dolomite-type BaB2TiO6 (R-3), +2% uniaxial strain along [0001] by rev-vdW-DF2 => theoretical band gap 2.68 eV
ordered Hf0.5Zr0.5S2 (P-4m2) by vdW-DF-C09 => volume 20.1 Å³ per atom
S4SnTa (P-6m2) by PBE+D3(BJ) => volume 20.3 Å³ per atom
C2Ge4Si3Sn3 (Pmm2), -1% equibiaxial strain in (100) by r²SCAN => volume 19.8 Å³ per atom
Ru2TaTi (P4/mmm), 2 GPa by PBEsol (remark: without LO-TO splitting) => highest zone-center phonon frequency 278 cm⁻¹
B2 MnNi (Pm-3m) by WC => net magnetic moment 2.15 μB per atom
Mn5Si3-type Nb5Si3, 6 GPa by PET-OMAD-S (machine-learned potential) => volume 15.5 Å³ per atom [measured: Nb5Si3 (I4/mcm) at ambient pressure: volume 16.03 Å³/atom (diffraction)]
NiAs2 (C2/c), +3% uniaxial strain along [001] by PBEsol => lowest optical phonon at the zone centre (negative if imaginary) 31.55 cm⁻¹
BiSSeTl (P4/mmm) by PBE => volume 27.6 Å³ per atom
BaCdFP (P4/nmm) by PBEsol => lowest optical phonon at the zone centre (negative if imaginary) 58.85 cm⁻¹
W4S7Se (P3m1), +1.6% uniaxial strain along [1-100] by GFN1-xTB (tight binding) => energy relative to the unstrained cell 2.569 meV/atom, uniaxial stress, positive in tension 2.934 GPa
FeO3Zr (R3c) by PBE => largest spin moment on one atom 3.365 μB